First-principles data

| formula | symmetry | case | measured | theory | remark | result |
|---|---|---|---|---|---|---|
| NiAl3 | Pnma | (010) surface, ending in Al over NiAl | - | r2SCAN meta-GGA | - | work function 3.91 eV |
| rock-salt PbTe | Fm-3m | - | volume = 33.90 Å³/atom (diffraction) | r²SCAN+rVV10 | - | volume 34.2 Å³ per atom |
| KBOF2 | #14 | Be_{B}, 4e site, x = 0.08, y = 0.15, z = 0.18, in the growth limit that most favours the defect | - | r²SCAN with HSE06 band edges | - | formation energy with Fermi level in mid gap 0.54 eV |
| ZnBaTe2O7 | #40 | neutral Vac_{Ba}, barium chemical potential at its upper limit | - | r2SCAN meta-GGA | - | unrelaxed formation energy 11.72 eV |
| SrMn3Br8 | R-3m | - | - | HSE06 hybrid DFT | - | calculated layer band gap 4.48 eV |
| Re6Ba2S11 | #167 | (01-12) surface, top layer a half-occupied layer of S, then BaS | - | r2SCAN meta-GGA | - | surface energy 0.51 J/m² |
| ZrHfO4 | #7 | Ga_{Hf}–Vac_{O} center, compositionally ordered alloy | - | HSE06 hybrid DFT | - | metastable transition level above valence band (+1/0) 4.13 eV; metastable transition level below conduction band (+1/0) 1.45 eV; metastable transition level above valence band (0/-1) 3.32 eV; metastable transition level below conduction band (0/-1) 2.26 eV |
| GaAlTe2 | P-6m2 | Te vacancy, site 2i at 2/3 1/3 0.14 | - | r²SCAN+rVV10 with HSE06 band edges | further charges may be stable | transition level above valence band (0/-1) 0.57 eV; transition level below conduction band (0/-1) 0.63 eV |
| ZnTmCsTe3 | #63 | H_{i} | - | r²SCAN+rVV10 with HSE06 band edges | further charges may be stable; 4f levels left out | transition level above valence band (+1/-1) 0.89 eV; transition level below conduction band (+1/-1) 1.19 eV |
| Sc4MgPd5 | P4/mmm | neutral Mg vacancy, Mg-rich | - | r2SCAN meta-GGA | - | formation energy 1.96 eV |
| SnN2Se2 | #12 | (001) surface, top layer Se, then Sn, from the bulk band edges | - | r²SCAN+rVV10 | - | electron affinity 5.29 eV |
| Sr3Se2S | #71 | (010) surface, top layer Sr3Se2S, then Sr3Se2S | - | r²SCAN+rVV10 | - | tensile surface stress averaged over directions 0.8 N/m |
| Mg3P2 | Ia-3 | (110) surface, ending in Mg2P over Mg2P2, from the bulk band edges | - | r2SCAN meta-GGA | - | ionization energy 5.12 eV |
| SnBe2GeP4 | #82 | (110) surface, top layer P, then BeGe, from the bulk band edges | - | r2SCAN meta-GGA | - | electron affinity 4.40 eV |
| Ni5SiS2 | I4/mmm | - | - | r²SCAN+rVV10 | - | layer strain when freed 0.0 %; layer spacing in the crystal 8.50 Å; shortest contact between layers 3.48 Å |
| AlIn2N3 | #36 | Sn_{In}, at the chemical potentials of the host's decomposition phases | - | r²SCAN with HSE06 band edges | - | formation energy with Fermi level at valence band top (charge +1) -1.68 eV; formation energy with Fermi level at valence band top (charge 0) 0.36 eV |